Calculated properties

r²SCAN gives ordered Al0.5In0.5P0.25As0.25Sb0.5 in Cm (uniaxially strained by -0.5% along [100]) a V/N of 27.9 Å³ per atom. optB88-vdW gives SnHf2S2Se4 in C2 a V/N of 25.7 Å³ per atom. r²SCAN gives cristobalite-like GeSe2 in I-42d a V/N of 28.1 Å³ per atom. OFR2 gives Ti3CoIr2Al6 in Cmmm a V/N of 14.4 Å³ per atom. GGA-PBEsol predicts that Ga7PAs5Sb in R3m has a V/N of 23.1 Å³ per atom. HSE predicts that Au2AgCu2Sn in P-4m2 has a V/N of 19.6 Å³ per atom. HSE predicts that Li4GaBr5 in I4/m has a V/N of 23.2 Å³ per atom. HISS predicts that IrGe in P63/mmc has a V/N of 15.8 Å³ per atom. In experiments on IrGe (Pnma), the volume is 15.37 Å³/atom (diffraction). OFR2 predicts that YAgSi in P-6m2 has a V/N of 20.1 Å³ per atom. SevenNet-0 (machine-learned potential) gives Pb2Cd2S3Te in Pm a V/N of 31.6 Å³ per atom. SOGGA predicts that Ga5N2P3 in Imm2 has a V/N of 16.0 Å³ per atom. rMS-RPBEl gives BiAgSeS in P3m1 a V/N of 26.5 Å³ per atom. SevenNet-0+D3(BJ) (machine-learned potential) gives GaCl3 in P-1 (at 3 GPa) a V/N of 22.9 Å³ per atom. Experiment gives GaCl3 (C2/m) at ambient pressure a volume of 29.31 Å³/atom (diffraction). GGA-PBEsol predicts that Hg5SSe4 in I-4m2 has a V/N of 28.1 Å³ per atom. HSE06+D3(BJ) predicts that ZrTi2Se6 in P-3m1 (-1.2% uniaxial strain along [1-100]) has a V/N of 21.2 Å³ per atom. HSEsol gives RbCoF6 in R-3m a V/N of 15.3 Å³ per atom. HSE06+D3(BJ) predicts that PO2 in Im-3 has a V/N of 14.7 Å³ per atom. HISS predicts that pyrite-type PtO2 has a V/N of 9.6 Å³ per atom. vdW-DF3-opt1 predicts that wurtzite ZnTe in P63mc (ε_biax = +2.4% in the (10-10) plane) has a V/N of 29.0 Å³ per atom. When unstrained ZnTe (P63mc) is measured, the volume is 27.59 Å³/atom (diffraction). PET-OMAD-S (machine-learned potential) predicts that YScIn2N4 in Cm has a V/N of 12.7 Å³ per atom. HSE gives Cu2ZrS3 in C2/m a V/N of 19.2 Å³ per atom. r²SCAN gives Al2Cu in Pmmm a V/N of 14.2 Å³ per atom. Measurements on Al2Cu (I4/mcm) find a volume of 14.96 Å³/atom (diffraction). SevenNet-l3i5 (machine-learned potential) gives La2Pt3Si in Pmm2 a V/N of 22.6 Å³ per atom. TM predicts that rock-salt YN in Fm-3m has a V/N of 14.6 Å³ per atom. Measurements on it find a volume of 14.65 Å³/atom (diffraction).